DFT results

SevenNet-l3i5 (machine-learned potential) run on CdPbHg2Se4 (space group P3m1), 2 + 2 superlattice finished: ΔEf = -0.36 eV atom⁻¹
SevenNet-0 (machine-learned potential) run on intermetallic Fe₄MnPtPd₂ (space group Pmmm), 1/1 superlattice finished: ΔEf = -0.08 eV atom⁻¹
DFT-PBEsol run on intermetallic SnNi₃ (space group Pmmn) finished: ΔEf = -0.23 eV atom⁻¹; vs measured: SnNi3 (P63/mmc): formation enthalpy -0.243 eV per atom
DFT-PBEsol run on lead tin selenide (Pb₅SnSe₆) (space group C2/m) finished: ΔEf = -0.52 eV atom⁻¹
PET-MAD-S 1.6 (machine-learned potential) run on Ta2Mo2CN (space group P2/m) finished: ΔEf = -0.55 eV atom⁻¹
revPBE run on SnCsBrCl₂ perovskite (space group P4/mmm) (remark: doubtful: it includes the strain energy of another functional's geometry) finished: ΔEf = -1.35 eV atom⁻¹
rSCAN run on platinum nickel silicide (PtNiSi₂) (space group Pmc2₁) (remark: doubtful: it includes the strain energy of another functional's geometry) finished: ΔEf = -0.56 eV atom⁻¹
DFT-PBE run on FeCoPt2Pd2Ni2 (space group Pmmm), 1 + 1 superlattice finished: ΔEf = -0.07 eV atom⁻¹
DFT-r2SCAN run on IrCoSi2 (space group Pmc21) (remark: doubtful: it includes the strain energy of another functional's geometry) finished: ΔEf = -0.58 eV atom⁻¹
DFT-PBE run on intermetallic ScTaRu₂ (space group Fm3̄m) (remark: doubtful: it includes the strain energy of another functional's geometry) finished: ΔEf = -0.59 eV atom⁻¹
DFT-PBEsol run on hafnium niobium carbide (HfNbC₂) (space group P6̄m2) (remark: doubtful: it includes the strain energy of another functional's geometry) finished: ΔEf = -0.60 eV atom⁻¹
DFT-PBE run on CdZnC₂O₆ (space group R3̄), 1/1 superlattice (remark: doubtful: it includes the strain energy of another functional's geometry) finished: ΔEf = -1.40 eV atom⁻¹
DFT-PBEsol run on TiPtSe2Te2 (space group P3m1), 2 + 2 superlattice finished: ΔEf = -0.63 eV atom⁻¹
DFT (LDA) run on Bi2ScFeO6 (space group R3), 2 + 2 superlattice finished: ΔEf = -1.95 eV atom⁻¹
PET-OMat-S (machine-learned potential) run on intermetallic MnFeCoNi (space group Pmmn), 1/1 superlattice finished: ΔEf = 0.04 eV atom⁻¹
r2SCAN+rVV10 run on intermetallic MnFeCo₂Ni₂ (space group P4mm), 1/1 superlattice (remark: doubtful: it includes the strain energy of another functional's geometry) finished: ΔEf = 0.05 eV atom⁻¹